Calculated properties

- AgCuCdSiTe4 [I-4]: Boltzmann equation in r²SCAN r2SCAN BTE coherent share of κ$_{lat}$ at 300 K 3.77 %, ratio of largest to smallest principal lattice thermal conductivity at 300 K from the phonon Boltzmann equation at the r²SCAN level 1.17, lowest directional κ$_L$ at 300 K (r2SCAN, phonon BTE) 1.89 W/mK, average phonon linewidth-to-frequency ratio at 300 K from the Boltzmann transport equation with r2SCAN 2.84 %, isotropic average of the lattice thermal conductivity tensor at 300 K (Boltzmann transport, r2SCAN meta-GGA) 2.10 W/mK
- Er2InH2 [I4/mmm]: Boltzmann equation in r²SCAN r2SCAN BTE coherent share of κ$_{lat}$ at 300 K 0.99 %, average phonon linewidth-to-frequency ratio at 300 K from the Boltzmann transport equation with r2SCAN 1.06 %
- triclinic CaSi$_2$O$_5$: Boltzmann equation in r²SCAN r2SCAN BTE coherent share of κ$_{lat}$ at 300 K 10.90 %, ratio of largest to smallest principal lattice thermal conductivity at 300 K from the phonon Boltzmann equation at the r²SCAN level 2.10, smallest principal value of the lattice thermal conductivity tensor at 300 K calculated with the r²SCAN functional 4.20 W/mK, average phonon linewidth-to-frequency ratio at 300 K from the Boltzmann transport equation with r2SCAN 1.31 %, isotropic average of the lattice thermal conductivity tensor at 300 K (Boltzmann transport, r2SCAN meta-GGA) 6.72 W/mK
- orthorhombic ZnSiAsP [I2$_1$2$_1$2$_1$]: Boltzmann equation in r²SCAN r2SCAN BTE coherent share of κ$_{lat}$ at 300 K 0.39 %, ratio of largest to smallest principal lattice thermal conductivity at 300 K from the phonon Boltzmann equation at the r²SCAN level 1.12, lowest directional κ$_L$ at 300 K (r2SCAN, phonon BTE) 18.49 W/mK, average phonon linewidth-to-frequency ratio at 300 K from the Boltzmann transport equation with r2SCAN 0.72 %, isotropic average of the lattice thermal conductivity tensor at 300 K (Boltzmann transport, r2SCAN meta-GGA) 19.91 W/mK
- Cu2MgSiTe4 [I-42m]: Boltzmann equation in r²SCAN+rVV10 r2SCAN BTE coherent share of κ$_{lat}$ at 300 K 1.12 %, ratio of largest to smallest principal lattice thermal conductivity at 300 K from the phonon Boltzmann equation at the r²SCAN level 1.26, lowest directional κ$_L$ at 300 K (r2SCAN, phonon BTE) 5.19 W/mK, average phonon linewidth-to-frequency ratio at 300 K from the Boltzmann transport equation with r2SCAN 1.28 %, isotropic average of the lattice thermal conductivity tensor at 300 K (Boltzmann transport, r2SCAN meta-GGA) 6.07 W/mK
- orthorhombic Na$_2$Zn$_2$Si$_2$O$_7$ [Ama2]: Boltzmann equation in r²SCAN r2SCAN BTE coherent share of κ$_{lat}$ at 300 K 13.97 %, ratio of largest to smallest principal lattice thermal conductivity at 300 K from the phonon Boltzmann equation at the r²SCAN level 1.37, smallest principal value of the lattice thermal conductivity tensor at 300 K calculated with the r²SCAN functional 2.17 W/mK, average phonon linewidth-to-frequency ratio at 300 K from the Boltzmann transport equation with r2SCAN 2.93 %, isotropic average of the lattice thermal conductivity tensor at 300 K (Boltzmann transport, r2SCAN meta-GGA) 2.59 W/mK
- monoclinic Cs$_3$GeTe$_3$ [C2/c]: Boltzmann equation in r²SCAN r2SCAN BTE coherent share of κ$_{lat}$ at 300 K 51.00 %, ratio of largest to smallest principal lattice thermal conductivity at 300 K from the phonon Boltzmann equation at the r²SCAN level 1.76, lowest directional κ$_L$ at 300 K (r2SCAN, phonon BTE) 0.17 W/mK, average phonon linewidth-to-frequency ratio at 300 K from the Boltzmann transport equation with r2SCAN 5.62 %, orientationally averaged κ$_{lat}$ at 300 K from r2SCAN 0.22 W/mK
- C-type Lu$_2$Si$_2$O$_7$: Boltzmann equation in r²SCAN r2SCAN BTE coherent share of κ$_{lat}$ at 300 K 2.41 %, ratio of largest to smallest principal lattice thermal conductivity at 300 K from the phonon Boltzmann equation at the r²SCAN level 1.58, lowest directional κ$_L$ at 300 K (r2SCAN, phonon BTE) 7.20 W/mK, average phonon linewidth-to-frequency ratio at 300 K from the Boltzmann transport equation with r2SCAN 1.64 %, isotropic average of the lattice thermal conductivity tensor at 300 K (Boltzmann transport, r2SCAN meta-GGA) 9.29 W/mK, average lattice thermal conductivity at 300 K for a grain size of 20 nm (r2SCAN) 3.21 W/mK; vs experiment: thermal conductivity 8.7 W/(m K) (polycrystal, 295 K, steady-state thermoreflectance)
- Mg2Cd2TeSe3 [C2]: Boltzmann equation in r²SCAN+rVV10 r2SCAN BTE coherent share of κ$_{lat}$ at 300 K 1.68 %, r2SCAN+rVV10 anisotropy ratio (max/min) of the lattice thermal conductivity at 300 K 1.1, lowest directional κ$_L$ at 300 K (r2SCAN+vdW) 4.20 W/mK, mode-averaged phonon linewidth normalized by frequency at 300 K in r2SCAN with van der Waals corrections 1.4 %, isotropic average of the lattice thermal conductivity tensor at 300 K (Boltzmann transport, r2SCAN meta-GGA) 4.39 W/mK
- monoclinic Ca$_2$(O$_2$)F$_2$ [C2/m]: Boltzmann equation in r²SCAN r2SCAN BTE coherent share of κ$_{lat}$ at 300 K 4.34 %, ratio of largest to smallest principal lattice thermal conductivity at 300 K from the phonon Boltzmann equation at the r²SCAN level 1.27, lowest directional κ$_L$ at 300 K (r2SCAN, phonon BTE) 8.25 W/mK, average phonon linewidth-to-frequency ratio at 300 K from the Boltzmann transport equation with r2SCAN 1.89 %, orientationally averaged κ$_{lat}$ at 300 K from r2SCAN 9.5 W/mK
- Sn5Se7 [C2/m]: Boltzmann equation in r²SCAN r2SCAN BTE coherent share of κ$_{lat}$ at 300 K 17.92 %, average frequency-normalised phonon broadening at 300 K at the r2SCAN level 4.3 %
- tetragonal Gd$_2$O$_2$Te [I4/mmm]: Boltzmann equation in r²SCAN r2SCAN BTE coherent share of κ$_{lat}$ at 300 K 2.87 %, average phonon linewidth-to-frequency ratio at 300 K from the Boltzmann transport equation with r2SCAN 2.16 %
- hexagonal BaGa$_{12}$O$_{19}$ [P6$_3$mc]: Boltzmann equation in r²SCAN r2SCAN BTE coherent share of κ$_{lat}$ at 300 K 18.82 %, average phonon linewidth-to-frequency ratio at 300 K from the Boltzmann transport equation with r2SCAN 2.31 %
- BiScTeO6 [P-31c]: Boltzmann equation in r²SCAN r2SCAN BTE coherent share of κ$_{lat}$ at 300 K 10.86 %, ratio of largest to smallest principal lattice thermal conductivity at 300 K from the phonon Boltzmann equation at the r²SCAN level 1.12, lowest directional κ$_L$ at 300 K (r2SCAN, phonon BTE) 3.32 W/mK, average phonon linewidth-to-frequency ratio at 300 K from the Boltzmann transport equation with r2SCAN 1.85 %, orientationally averaged κ$_{lat}$ at 300 K from r2SCAN 3.58 W/mK
- monoclinic AgMgGaTe$_3$ [Cm]: Boltzmann equation in r²SCAN+rVV10 r2SCAN BTE coherent share of κ$_{lat}$ at 300 K 3.11 %, ratio of largest to smallest principal lattice thermal conductivity at 300 K from the phonon Boltzmann equation at the r²SCAN level 1.50, lowest directional κ$_L$ at 300 K (r2SCAN, phonon BTE) 1.68 W/mK, average phonon linewidth-to-frequency ratio at 300 K from the Boltzmann transport equation with r2SCAN 2.65 %, isotropic average of the lattice thermal conductivity tensor at 300 K (Boltzmann transport, r2SCAN meta-GGA) 1.98 W/mK
- BaSn3O4 [P-62c]: Boltzmann equation in r²SCAN r2SCAN BTE coherent share of κ$_{lat}$ at 300 K 5.15 %, ratio of largest to smallest principal lattice thermal conductivity at 300 K from the phonon Boltzmann equation at the r²SCAN level 3.76, lowest directional κ$_L$ at 300 K (r2SCAN, phonon BTE) 1.84 W/mK, average phonon linewidth-to-frequency ratio at 300 K from the Boltzmann transport equation with r2SCAN 2.64 %, orientationally averaged κ$_{lat}$ at 300 K from r2SCAN 3.54 W/mK